Q: What does r2SCAN+rVV10 give for MgPdTe2 in P4/mmm?
A: The mean atomic volume is 23.2 A^3/atom.

Task: estimate the DFT-r2SCAN result for NaGeP in P63mc.
Answer: mean atomic volume 21.6 A^3/atom

Q: What does DFT-r2SCAN give for Zr2CoGa8 in P4/mmm?
A: The mean atomic volume is 16.3 A^3/atom.

Task: estimate the DFT-r2SCAN result for LiTi2O2N in P63/mmc.
Answer: mean atomic volume 9.4 A^3/atom

Task: estimate the r2SCAN+rVV10 result for KNaLiBiO4 in P2/c.
Answer: mean atomic volume 13.1 A^3/atom

Q: What does DFT-r2SCAN give for Cu3VO4 in C2/c?
A: The mean atomic volume is 11.4 A^3/atom.

Q: What does DFT-r2SCAN give for Al31VTe18S30 in P1?
A: The mean atomic volume is 26.4 A^3/atom.

Q: What does DFT-r2SCAN give for SrAu2SnSe4 in C222_1?
A: The mean atomic volume is 27.6 A^3/atom.

Task: estimate the DFT-r2SCAN result for FeHfTe in F-43m.
Answer: mean atomic volume 18.2 A^3/atom

Task: estimate the DFT-r2SCAN result for Cs3Al3Sb4 in P2_1/c.
Answer: mean atomic volume 37.9 A^3/atom

Task: estimate the DFT-r2SCAN result for Bi14Mo5O36 in C2.
Answer: mean atomic volume 15.2 A^3/atom

Q: What does DFT (LDA) give for Pt4CuAl in Cm?
A: The mean atomic volume is 13.9 A^3/atom.

Q: What does DFT-r2SCAN give for Li6CdGe3Te2Se4S4 in C2?
A: The mean atomic volume is 23.9 A^3/atom.

Task: estimate the DFT-r2SCAN result for K12BaY13BiS25 in P1.
Answer: mean atomic volume 26.3 A^3/atom

Task: estimate the r2SCANh result for ScNiAs in F-43m.
Answer: mean atomic volume 16.1 A^3/atom

Q: What does r2SCAN+rVV10 give for BiTa2S4 in R32?
A: The mean atomic volume is 20.7 A^3/atom.

Task: estimate the DFT-r2SCAN result for Zr4WC5 in C2/m.
Answer: mean atomic volume 12.4 A^3/atom

Task: estimate the DFT-r2SCAN result for Ni2CuSi in I4/mmm.
Answer: mean atomic volume 10.7 A^3/atom

Q: What does DFT-r2SCAN give for BaBeNH3 in Pnma?
A: The mean atomic volume is 12.2 A^3/atom.

Task: estimate the DFT-r2SCAN result for Li6InN3 in Cc.
Answer: mean atomic volume 9.7 A^3/atom

Task: estimate the DFT-r2SCAN result for stillwellite-type BaBAsO5.
Answer: mean atomic volume 13.8 A^3/atom
Experiment gives BaBAsO5 (P31) a volume of 13.54 Å³/atom (diffraction).

Task: estimate the DFT-r2SCAN result for CaPbMgTe3 in C2/m.
Answer: mean atomic volume 31.3 A^3/atom

Q: What does r2SCAN+rVV10 give for KNa2In(PO4)2 in P-3?
A: The mean atomic volume is 12.8 A^3/atom.

Q: What does r2SCAN+rVV10 give for Ba3SrAg8Si4S16 in P-42m?
A: The mean atomic volume is 22.4 A^3/atom.